Calculated properties

yttrium orthoferrite (space group R3c, rhombohedral) by DFT (PBE) => lattice parameter a 5.455 Å, unit-cell parameter c 13.91 Å, crystallographic density Dx 5.358 g cm⁻³, average nearest-neighbor distance 2.013 Å; vs experiment: YFeO3 (perovskite, Pnma): density = 5.667 g/cm³ (from unit-cell volume)
silver metaphosphate (space group R3m, rhombohedral) by DFT (PBE) => conduction-band effective mass 0.48 m₀
HfV (space group P-6m2, hexagonal) by WC => D(E) averaged from about 0.2 eV below to about 0.2 eV above EF 1.330 states/eV per atom, mean magnitude of the group velocity on the Fermi surface 2.270 10⁵ m/s, degree of spin polarisation around EF 53.78 %, highest spin magnetic moment among all atomic sites 1.150 Bohr magnetons
ZrPtSn (space group F-43m, cubic) by DFT (PBE) => conduction-band effective mass 0.85 m₀
NiTi2 (space group Fm-3m) by DFT (PBE) => cell volume per atom 17 Å3/atom; vs experiment: NiTi2 (Fd-3m): volume = 14.94 Å³/atom (diffraction)
Pb3ZrTi2O9 (space group Cmmm, orthorhombic) by revPBE => harmonic mean of the directional hole effective masses 0.524 m₀
selenium (space group Pm-3m, cubic) by r²SCAN+D3(BJ) (remark: doubtful: it includes the strain energy of another functional's geometry) => relative total energy (P3121 phase taken as zero) 188.4 meV/atom
In3GaSe2S2 (space group P3m1, trigonal) by PET-MAD-S 1.6+D3(BJ) (machine-learned potential) => cell volume per atom 27 Å3/atom
Na8InHg3Pb4 (space group P-6m2), -1.5% biaxial strain in the (0001) plane by DFT-LDA => D(E) averaged from about 0.4 eV below to about 0.4 eV above EF 0.238 states/eV per atom, ΔE vs. the undeformed cell 3.458 meV/atom, average in-plane normal stress (+ tensile, − compressive) -1.372 GPa
10H-silicon carbide (space group P3m1, trigonal) by GFN1-xTB (tight binding) => conduction-band effective mass 0.60 m₀; vs experiment: SiC (α, wurtzite, P63mc): electron mass = 0.6 m_e
TaNbN2 (space group C2), -1.2% uniaxial strain along [100] by PET-OMat-S (machine-learned potential) => ΔE vs. the undeformed cell 2.598 meV/atom, uniaxial tensile stress (negative in compression) -6.332 GPa
LiLaPbP2 (space group Pmmm, orthorhombic) by PBE+D3(BJ) (remark: doubtful: it includes the strain energy of another functional's geometry) => heat of formation -0.8 eV atom⁻¹
Sc2GaAlO6 (space group P-6m2, hexagonal), (0001) biaxial strain, ε = -2.4% by DFT (PBEsol) => harmonic mean of the directional hole effective masses 1.245 m₀, ΔE vs. the undeformed cell 14.48 meV/atom, average in-plane normal stress (+ tensile, − compressive) -9.200 GPa
GaTaC2 (space group P63mc) by DFT (PBEsol) => cell volume per atom 13 Å3/atom
HfNb (space group Pm-3m) by DFT (PBE) => crystallographic density Dx 11.32 g cm⁻³, average nearest-neighbor distance 2.957 Å, lattice parameter a 3.415 Å, minimum distance from Nb to any other atom 2.957 Å
Co3Al2GeO8 (space group Imm2, orthorhombic), -2.25% axial strain in the [100] direction by r2SCAN meta-GGA => total magnetic moment per atom 0.2 μB/atom